| compound | space group | case | measured | functional | remark | result |
|---|---|---|---|---|---|---|
| 4H-BaRuO$_{3}$ | - | neutral O monovacancy (VO) (site 2 of 2), 40 atoms/cell | - | r²SCAN | doubtful | density of states within about 0.4 eV of the Fermi level 0.621 states/eV per atom |
| BiSbSeTe$_{2}$ | - | 2D sheet | - | SCAN | doubtful | electron affinity 4.96 eV |
| (110)-oriented RuRhAl$_{2}$ surface | P4/mmm, tetragonal | 10.5 Å thick layer | - | PBE | doubtful | density of states within about 0.2 eV of the Fermi level 0.591 states/eV per atom |
| (001)-oriented MoSi2-type Au$_{2}$Al surface | I4/mmm, tetragonal | 17.5 Å thick layer | - | MACE-MPA-0 (machine-learned potential) | - | surface energy 1.03 J/m2 |
| CsRbPdBr$_{3}$Cl$_{3}$ | C2, monoclinic | - | - | PBEsol | - | volume 29.7 Å³/atom |
| TaCuAl$_{2}$ | Fmmm, orthorhombic | - | - | PET-OMat-S (machine-learned potential) | - | volume 15.5 Å³/atom |
| (11-20)-oriented HfZrN$_{2}$ surface | P-6m2, hexagonal | 7.9 Å thick layer | - | PBE | - | density of states within about 0.2 eV of the Fermi level 0.539 states/eV per atom |
| InAl$_{4}$P$_{5}$ | Cm, monoclinic | neutral Al monovacancy (VAl) (site 1 of 4), 30 atoms/cell | - | PBE | doubtful: the moment doesn't fit the electron count, so bands are partly filled on this k-mesh | net spin moment of the cell 1.994 μB; largest spin moment on one atom 0.237 μB |
| Pb$_{3}$ZrHfTiO$_{9}$ | Pm, monoclinic | - | - | rSCAN | doubtful | mean electron mass 2.42 m_e |
| LaIn$_{2}$N$_{3}$ | P-3m1, trigonal | neutral interstitial N (N$_{\mathrm{i}}$), 24-atom supercell, referenced to the pure elements | - | r2SCAN+D4 | doubtful: it includes the strain energy of another functional's geometry | defect formation energy 2.55 eV |
| YSc$_{2}$In$_{2}$N$_{5}$ | Cm, monoclinic | neutral N monovacancy (VN) (next to 3 In and 3 Sc), 30-atom supercell, referenced to the pure elements | - | PBEsol | - | defect formation energy 2.33 eV |
| Janus PtSSe | - | - | - | rev-vdW-DF2 | doubtful | density of states within about 0.2 eV of the Fermi level 0.158 states/eV per atom |
| KAlF4 | - | (100) film, about 7 Å thick (on the ordered crystal's own axes), with Br for the outermost F | - | PBE | - | ionization energy 7.02 eV |
| (110)-oriented RbNaTiF$_{6}$ surface | F-43m, cubic | 6.0 Å thick layer | - | PBEsol | doubtful: it includes the strain energy of another functional's geometry | surface energy 0.27 J/m2 |
| (11-20)-oriented InScSe$_{3}$ surface | P6$_{3}$/mmc, hexagonal | 6.5 Å thick layer | - | PBEsol | - | surface energy 0.46 J/m2 |
| SbPO4 | P21/m | sheet, 1 layer | - | PBE+D3(BJ) | - | cleavage energy 0.55 J/m2 |
| B$_{4}$N$_{3}$P | R-3m, rhombohedral | 2D sheet, 3-layer stack | - | r2SCAN+D3(BJ) | doubtful | electron affinity 2.82 eV |
| (11-20)-oriented Ce$_{2}$NAs surface | R-3m, rhombohedral | 3.8 Å thick layer | - | r²SCAN | - | surface energy 0.98 J/m2 |
| Ta$_{2}$O$_{5}$ | Cmmm, orthorhombic | - | Ta2O5 (Amm2): band gap 4.0 eV (powder, diffuse reflectance) | HSE06@PBE | - | calculated smallest direct gap 4.561 eV |
| WMoS$_{4}$ | P-6m2, hexagonal | Fe on the Mo site (FeMo), site fraction 1/4 | - | PBE+D3(BJ) | - | lattice constant a 3.150 Å; lattice constant c 12.05 Å; mean distance from the doped site to its 6 nearest neighbours 2.325 Å; change in volume per atom -0.524 % |
| chalcopyrite CuGaS2 | I-42d | (110) surface, 3.8 Å film | bulk CuGaS2 (chalcopyrite, I-42d): band gap 2.43 eV (300 K) | r²SCAN | - | calculated band gap 2.62 eV |
| (100)-oriented TaW surface | Cmmm, orthorhombic | 4.8 Å thick layer | - | PBE | doubtful: it includes the strain energy of another functional's geometry | surface energy 3.53 J/m2 |
| (001)-oriented CoPtSi$_{2}$ surface | P2$_{1}$, monoclinic | 9.4 Å thick layer | - | PBE | doubtful: it includes the strain energy of another functional's geometry | surface energy 1.11 J/m2 |
| Hf2S2SeTe | Pm | neutral S vacancy (site 1 of 2), 24-atom cell | - | SCAN | - | density of states within about 0.4 eV of the Fermi level 0.370 states/eV per atom |